First-principles data

Sb2S3 (C2/m) by PBE+D3(BJ) → volume 23.8 Å³/atom; vs experiment: Sb2S3 (Pnma): volume = 24.25 Å³/atom (173 K, diffraction)
TiReSi (P-62m), +1% uniaxial strain along [0001] by PBE (remark: without LO-TO splitting) → top optical phonon 469 cm-1
Li2Pt (P63/mmc) by PBE → density of states within about 0.2 eV of the Fermi level 0.145 states/eV per atom
Ni7Sn4 (P-6m2) by PET-OMat-S (machine-learned potential) → shear modulus (Hill average) 44.91 GPa, Young's modulus (Hill average) 121.5 GPa, elastic constant C11 225.5 GPa, elastic constant C12 144.1 GPa, elastic constant C13 65.30 GPa, elastic constant C33 238.6 GPa
NiCu3TlAs10 (R3m) by PBE → net moment 0.00 μB/atom
Co2Mn5VO12 (C2/m) by r2SCAN → net moment 1.30 μB/atom
hcp Mg, ε_biax = -2% in the (0001) plane by PW91 → density of states within about 0.2 eV of the Fermi level 0.414 states/eV per atom, mean Fermi velocity 9.878 10⁵ m/s, mean in-plane stress, positive in tension -1.604 GPa
MoReS4, ultrathin sheet, uniaxially strained in-plane by -0.5%, normal to a shortest lattice vector by PBE+SOC → density of states within about 0.2 eV of the Fermi level 0.547 states/eV per atom
CeOTe (F-43m) by PBE (remark: doubtful) → mean electron mass 3.87 m_e
VSe2 (P-3m1) by MS2 → density of states within about 0.2 eV of the Fermi level 0.419 states/eV per atom, mean Fermi velocity 3.061 10⁵ m/s, spin polarisation near the Fermi level 33.12 %
CuCl (Fm-3m) by HSE06 → calculated band gap 1.67 eV; vs experiment: CuCl (F-43m): band gap = 3.5 eV (direct)
In5NAs4 (R3m) by PBEsol → energy of formation -0.02 eV/atom
NiTeSe (P3m1), uniaxial strain ∥ [0001]: -1% by r2SCAN → density of states within about 0.2 eV of the Fermi level 0.438 states/eV per atom, mean Fermi velocity 5.594 10⁵ m/s
Ba2LaSbO6 (R-3) by PET-OMat-S (machine-learned potential) → lowest optical phonon at the zone centre (negative if imaginary) 48.36 cm⁻¹
ordered Sn0.4Si0.6 (Cm), ε_biax = +1% in the (001) plane by GFN1-xTB (tight binding) → energy relative to the unstrained cell 1.655 meV/atom, mean in-plane stress, positive in tension 1.044 GPa
matlockite-type SrFBr (P4/nmm), -3% strain along the [110] axis, no transverse cell relaxation by r2SCAN → mean electron mass 0.51 m_e
WMoP2As2 (Cm), ε_biax = -1% in the (100) plane by PET-OMAD-S (machine-learned potential) → energy relative to the unstrained cell 3.632 meV/atom, mean in-plane stress, positive in tension -3.628 GPa
Pb3SnTi2O9 (P4/mmm) by r2SCAN (remark: doubtful: it includes the strain energy of another functional's geometry) → energy of formation -2.23 eV/atom
Ba2YNi4O8 (Cmmm) by r2SCAN → density of states within about 0.4 eV of the Fermi level 0.294 states/eV per atom, spin polarisation near the Fermi level -29.69 %, largest spin moment on one atom 1.280 μB
ScTaO4 (C2/c), cell parameters taken from YTaO4 by PET-OMat-S (machine-learned potential) → lowest optical phonon at the zone centre (negative if imaginary) 59.58 cm⁻¹
Hf2GeSiO8 (I-4), ε_biax = -0.8% in the (001) plane by HSE06@PBE → calculated smallest direct gap 6.864 eV
SbGaSe2Te (C2/m), ε_biax = +3% in the (100) plane by PBE+D3(BJ) → mean in-plane stress, positive in tension 2.074 GPa
ScTaP2 (P3m1) by PBEsol → volume 16.9 Å³/atom
Ta3NbAs3P (C2), ε_biax = +1.6% in the (001) plane by PBE → longest distance from As to its first shell of neighbours 2.690 Å, strain normal to the (001) plane -0.641 %